C5H7BrO2 (P212121): calculated and measured properties

### Volume
| source | value | notes |
|---|---|---|
| r2SCAN+rVV10 | 9.7 Å³/atom | calculated |
| expt. | 10.23 Å³/atom | 100 K, diffraction |